Simulation summary

At the SevenNet-l3i5 (machine-learned potential) level, the V_O^{0} defect (site 2 of 3) in BaSrTa2O6 [P4/mmm] (30-atom simulation cell, with respect to the elemental phases) shows a formation enthalpy of 5.80 eV.

According to SCAN, HfZr4N5 [I4/m] has an electronic DOS in a window of about ±0.4 eV centered on the Fermi energy of 0.320 states/eV per atom.

According to MACE-MPA-0 (machine-learned potential), Ga5P2As3 [R3m] has a heat of formation of -0.38 eV/atom.

At the PBE level, the V_Ga^{0} defect (next to 3 N) in Ga4N2PAs [P3m1] (32-atom simulation cell) shows an electronic DOS in a window of about ±0.4 eV centered on the Fermi energy of 0.231 states/eV per atom.

At the PBEsol level, the (11-20) surface of Ti4C3N [R-3m] (7.6 Å film) (remark: doubtful: it includes the strain energy of another functional's geometry) shows a surface energy per unit area of 3.67 J m⁻².

Experimentally, CoAl2O4 (Fd-3m) has a band gap of 3.9 eV (powder, nanostructure, diffuse reflectance). At the PBEsol level, the Ag_Co defect in CoAl2O4 spinel (substitution level 1/8) (remark: doubtful: the moment doesn't fit the electron count, so bands are partly filled on this k-mesh) shows a calculated max. energy gap near E_F of 0.756 eV and a calculated occupied-unoccupied gap of 0.000 eV.

At the PBEsol level, CoNiCu [I4mm] shows a magnetic moment of 0.75 μ_B/atom.

According to HSEsol, the (11-20) surface of GeSi5 [P3m1] (5.9 Å film, hydrogen-capped) has a calculated electronic band gap of 2.10 eV.

When Ga2O3 (C2/m) is measured, the electron affinity is 4 eV. According to PBEsol, the (001) surface of beta-Ga2O3 [C2/m] (22.6 Å film) has an electron affinity of 5.74 eV.

According to r2SCAN, the (001) face of HfO2 [Pbca] (10.1 Å thick layer) has an ionization energy of 7.51 eV.

At the PBE level, the (010) face of SnSiO4 [Cmmm] (9.7 Å thick layer) shows an electron affinity of 5.59 eV.

According to PW91, the V_Si^{0} defect (site 1 of 4) in Ca3LaSi8 [P-4m2] (24-atom simulation cell) has an electronic DOS in a window of about ±0.4 eV centered on the Fermi energy of 0.317 states/eV per atom.

At the PBEsol level, a neutral C vacancy (site 1 of 3) in LiB2C4 [Amm2] (28-atom cell) shows an average outward movement of the atoms coordinating the defect site of 0.392 Å and a largest displacement of a host atom of 0.438 Å.

According to PET-MAD-S 1.6 (machine-learned potential), the (110) face of TiVCN [P4/mmm] (4.1 Å thick layer) has a surface energy per unit area of 1.54 J m⁻².

At the r2SCAN level, the N_O defect (next to 1 Ga and 3 In) in GaZnInO4 [R3m] (substitution level 1/16) shows a ΔE_sub of 5.34 eV.

According to PBE, the (100) face of Ga2BAs3 [Imm2] (5.7 Å thick layer) has an ionization energy of 5.01 eV.